Calculated properties

1. In4AlP4As (space group I-4m2), at 1 GPa: hybrid DFT (HSE06) computed VBM–CBM gap 1.59 eV
2. Sr2PdIn3 (space group Cm): hybrid DFT (HSE06) computed VBM–CBM gap 0.00 eV
3. Ruddlesden-Popper strontium orthotitanate (space group I4/mmm): DSH computed VBM–CBM gap 4.69 eV [measured: band gap 3.52 eV (powder, 295 K, diffuse reflectance)]
4. Ti4C3Si (space group Pmm2): hybrid DFT (HSE06) computed VBM–CBM gap 0.00 eV
5. In2Ga5P6Sb (space group R3m): DFT (LDA) computed VBM–CBM gap 0.00 eV
6. BeZn3S4 (space group I-42m): HLE17 computed VBM–CBM gap 3.81 eV
7. TaSn3S5TeSe2 (space group Pm): hybrid DFT (HSE06) computed VBM–CBM gap 0.00 eV
8. RbBa2SbO (space group P4/mmm): hybrid DFT (HSE06) computed VBM–CBM gap 0.70 eV
9. ordered Ga0.5Al0.5As (space group Pmn21): DFT (PBEsol) computed VBM–CBM gap 1.02 eV
10. Ga3AlAs4 (space group Amm2): evGW@r2SCAN computed VBM–CBM gap 1.91 eV [measured: Ga0.75Al0.25As (alloy, F-43m): band gap 1.81 eV (film, 300 K, direct, reflectivity)]
11. BaZn3Al4 (space group P4/mmm): HSEsol computed VBM–CBM gap 0.00 eV
12. CdHg4Se3Te2 (space group Imm2), -0.8% biaxial strain in the (001) plane: B3PW91 computed VBM–CBM gap 0.25 eV
13. Al2BP3 (space group I-4m2): B3LYP computed VBM–CBM gap 2.37 eV
14. Pt3Cu2 (space group R-3m): hybrid DFT (HSE06) computed VBM–CBM gap 0.00 eV
15. SrNiTeO6 (space group P312), (0001)-plane biaxial strain: +1.2%: PBEsol+U computed VBM–CBM gap 1.56 eV
16. Ca2VO3 (space group Immm), under uniaxial strain of +1.6% in the [010] direction, other dimensions fixed: HISS computed VBM–CBM gap 4.63 eV
17. φ-AgIn2 (space group I4/mcm), external pressure of 2 GPa: HISS computed VBM–CBM gap 0.00 eV [measured: AgIn2 (C16, I4/mcm) at ambient pressure: band gap 0 eV (a metal, no gap)]
18. Al7P4As3 (space group R3m): hybrid DFT (HSE06) computed VBM–CBM gap 2.04 eV
19. MgCu2SiS4 (space group I-42m): PBE0 computed VBM–CBM gap 3.67 eV [measured: MgCu2SiS4 (orthorhombic, Pmn21): band gap 3.2 eV]
20. LuTaS4 (space group C2/c), +1.5% uniaxial strain along [001], other dimensions held: hybrid DFT (HSE06) computed VBM–CBM gap 1.26 eV
21. InAlO2 (space group Cm): r2SCAN+rVV10 computed VBM–CBM gap 0.15 eV
22. BaCaCu4Si4 (space group Cmmm), on the lattice of BaCaAu4Si4: DFT (r2SCAN) computed VBM–CBM gap 0.00 eV
23. BaSrScNbO6 (space group Cm), under biaxial strain of +1% in the (001) plane, other dimensions fixed: GW (G0W0@HSE06) computed VBM–CBM gap 4.86 eV
24. Cu2ZnGeTe4 (space group I-42m), +1.5% uniaxial strain along [100]: DFT (PBEsol) computed VBM–CBM gap 0.00 eV